Computed values

crystal & space group & case & theory & remark & electron affinity [eV] & experiment \\
\hline
(11$\bar{2}$0) GaInS$_3$ surface & R3c & d$_{slab}$ = 9.5 Å & PBEsol+D3 & - & 5.29 & - \\
orthorhombic tin selenide & Pnma & two-dimensional structure, 1-layer & HSE06@PBE & doubtful: differences from other cells or methods may come from unequal k-meshes, smearings or other settings & 3.22 & SnSe (orthorhombic (GeS-type, Pnma)): electron affinity = 4.03 eV ((100) face, photoemission plus optical absorption) \\
(11$\bar{2}$0) 3R-CuLaO$_2$ surface & - & d$_{slab}$ = 9.5 Å & DFT (PBE) & - & 1.51 & - \\
ZrHfSe$_4$ & C2/m & two-dimensional structure, 1-layer & PBE0@PBE & - & 4.43 & - \\
GeSb$_2$Se$_2$Te$_2$ & R3m & two-dimensional structure, layer count 2 & DFT (PBE) & doubtful & 5.52 & - \\
(0001) hexagonal gadolinium oxide surface & - & d$_{slab}$ = 17.5 Å & DFT (PBEsol) & - & 2.85 & Gd2O3 (Ia-3): electron affinity = 2.5 eV \\
(100) AlGaTeO$_6$ surface & P$\bar{4}$2$_1$m & d$_{slab}$ = 4.6 Å & HSE06@PBE & - & 5.87 & - \\
CdCl$_2$ (cadmium chloride) & R$\bar{3}$m & two-dimensional structure, 1-layer & PBEsol+D3 & - & 3.71 & - \\
InGa4P3As2 & Cm & (010) surface, 7.9 Å film & DFT (r2SCAN) & - & 4.00 & - \\
HgZnSe2 & R3m & (11-20) surface, 8.3 Å film & DFT (LDA) & - & 4.49 & - \\
AlBN2 & - & sheet & PBE+D3(BJ) & - & 1.96 & - \\
rhombohedral tungsten disulfide & - & two-dimensional structure, 1-layer & PBE+D3(BJ) & - & 3.73 & - \\
(100) rutile titanium dioxide surface & P4$_2$/mnm & d$_{slab}$ = 11.6 Å & hybrid DFT (HSE06) & - & 5.11 & TiO2 (rutile, P42/mnm): electron affinity = 3.9 eV (approximate) \\
(11$\bar{2}$0) CuPt-ordered In$_2$AsSb surface & - & d$_{slab}$ = 8.9 Å & DFT (PBEsol) & - & 4.02 & - \\
PbGeAs2 & Cm & sheet, 1 layer & PBE+D3(BJ) & doubtful & 4.26 & - \\
(111) vacancy-ordered double perovskite rubidium hexabromostannate surface & - & d$_{slab}$ = 12.7 Å & DFT (PBE) & - & 4.86 & - \\
LiSr2ReO6 & I4/m & (100) surface, 5.5 Å film & DFT (PBEsol) & - & 3.99 & - \\
BaAg2TiS4 & I222 & (010) surface, 3.5 Å film & rev-vdW-DF2 & - & 4.28 & - \\
(001) monoclinic zirconia surface & P2$_1$/c & d$_{slab}$ = 10.4 Å & DFT (PBEsol) & - & 3.53 & ZrO2 (phase not stated): electron affinity = 2.07 eV \\
Mg$_2$BrCl$_3$ & C2/m & two-dimensional structure, 1-layer & PBEsol+D3 & - & 2.33 & - \\
(010) GaAl$_2$In$_3$N$_6$ surface & Cm & d$_{slab}$ = 14.9 Å & PBE+D3 & - & 4.34 & - \\
SnScSbTe$_4$ & R3m & two-dimensional structure, 1-layer & LAK & doubtful & 3.69 & - \\
(10$\bar{1}$0) wurtzite cadmium sulfide surface & P6$_3$mc & d$_{slab}$ = 3.6 Å & DFT (PBE) & - & 3.66 & CdS (P63mc): electron affinity = 4.5 eV \\
InGa2AlSb4 & P3m1 & (11-20) surface, 6.6 Å film & HSE06+D3(BJ) & - & 4.30 & - \\
monoclinic Al$_{2}$InGaTeSe$_{3}$ & Cm & sheet, 1 layer thick & HSE06@PBE & doubtful & 3.68 & - \\
MoSeTe & R3m & two-dimensional structure, layer count 3 & MS2 & doubtful & 5.53 & - \\
(10$\bar{1}$0) FeMg$_2$SrH$_8$ surface & P$\bar{3}$m1 & d$_{slab}$ = 7.8 Å & DFT (PBEsol) & doubtful & 2.20 & - \\
(11$\bar{2}$0) Ge$_3$Sn surface & P3m1 & 4.2 Å film with H-terminated surfaces & WC & - & 2.61 & - \\
TiPtSi & F-43m & (110) surface, 8.3 Å film & revPBE & - & 3.91 & - \\
(010) AlGa$_2$N$_3$ surface & Imm2 & d$_{slab}$ = 18.9 Å & DFT (PBE) & - & 3.70 & - \\
BeHgZnTe3 & Cm & (010) surface, 6.4 Å film & HSE06@PBE & - & 3.36 & - \\
AlSb & F-43m & (110) surface, 4.4 Å film & LAK & - & 3.58 & electron affinity = 3.65 eV (single crystal, (110) face, photoelectric threshold minus gap) \\